compound  symmetry  system  experiment  functional  remark  result
Li2YGaTe4  I-4  -  -  PBEsol  -  C33 35.32 GPa; C44 6.35 GPa; isotropic Poisson ratio (VRH) 0.397; polycrystalline longitudinal sound velocity 2.756 km/s; shear sound speed (polycrystalline) 1.137 km/s; Debye temperature (elastic) 120.0 K
ScRhAu2  I4/mmm, tetragonal  -  -  r²SCAN-L  -  density of states within about 0.2 eV of the Fermi energy 0.382 states/eV per atom; mean carrier speed at the Fermi energy 3.982 10⁵ m/s
Ga2AlPSb2  P3m1, trigonal  +1% (10-10) biaxial strain  -  PBEsol  without LO-TO splitting  ω_max(Γ) 337 cm⁻¹
YNiB2  Amm2, orthorhombic  at p = 6 GPa  -  r²SCAN+rVV10+SOC  -  V/N 13 Å³ per atom
Nd2Ni2GeSi  P-6m2, hexagonal  -  -  HISS  -  magnetic moment 1.2 μB per atom
TiTa2WN4  P3m1, trigonal  -  -  PBEsol  doubtful  intrinsic resistivity at 300 K 57 μΩ·cm
Ta2Ru6Al3Zn  I4mm  -  -  MACE-MPA-0 (machine-learned potential)  -  enthalpy of formation -0.5 eV per atom
YCuP2  I-4m2, tetragonal  -  -  TM  -  enthalpy of formation -0.8 eV per atom
wolframite-type MgMoO4  -  -3.6% biaxial strain in (001), no Poisson relaxation  unstrained MgMoO4 (C2/m): refractive index 1.83 (powder, at 589 nm, middle principal value, grain immersion in white light)  r2SCAN  -  softest optical mode frequency at q = 0 (negative if unstable) 131.0 cm⁻¹; orientationally averaged electronic relative permittivity ε_r,∞ 4.671; long-wavelength index of refraction (isotropic average) 2.161
Cd2Hg4Se5S  Cm, monoclinic  -  -  Stillinger-Weber (force field)  -  shear sound speed (polycrystalline) 1.792 km/s; Debye temperature (elastic) 197.7 K
SrZrSi2O7  C2  +2% biaxial strain in the (001) plane  unstrained SrZrSi2O7 (P21/c): volume 13.28 Å³/atom (295 K, diffraction)  PET-OMAD-S (machine-learned potential)  -  V/N 13 Å³ per atom
Na2K3Br5  C2/m, monoclinic  in the unit cell of Na2Tl3Br5  -  r2SCAN  -  ε_s 6
MnZnSe2  P-4m2  -  -  rVV10  -  magnetic moment 0.0 μB per atom
Sc4Zn3AgSn4  Imm2, orthorhombic  -  -  N12  -  enthalpy of formation -0.5 eV per atom
Pb2ZrTiO6  Cm, monoclinic  -  -  LDA  -  V/N 13 Å³ per atom
TeO3  Pnnm, orthorhombic  -  -  DD-PBE0+SOC  -  theoretical smallest valence-to-conduction band gap at the same k-point 3.178 eV
BeHg4S5  I-4, tetragonal  -  -  HSE06  -  V/N 23 Å³ per atom
Nb3Cu2  I4/mmm  at 4 GPa  -  r2SCAN  -  V/N 15 Å³ per atom
InGa3NAs3  Pm  +1% biaxial strain in the (010) plane  -  TM  -  theoretical energy gap 0.0 eV
VTe2  P-3m1, trigonal  -  -  BEEF-vdW  without LO-TO splitting  ω_max(Γ) 259 cm⁻¹
NbSi  Pm-3m, cubic  -  -  LDA  doubtful: it includes the strain energy of another functional's geometry  enthalpy of formation -0.2 eV per atom
Hf2TiRh  P4/mmm, tetragonal  in the unit cell of Hf2ZrRh  -  PBEsol  doubtful  mean carrier speed at the Fermi energy 2.506 10⁵ m/s
BSi2As  I-42d, tetragonal  +1.5% (001) biaxial strain  -  r2SCAN  -  total energy per atom referenced to zero strain 5.226 meV per atom; avg. in-plane stress (+ = tension) 3.381 GPa
HfGe  Pnma  -  -  OFR2  -  V/N 18 Å³ per atom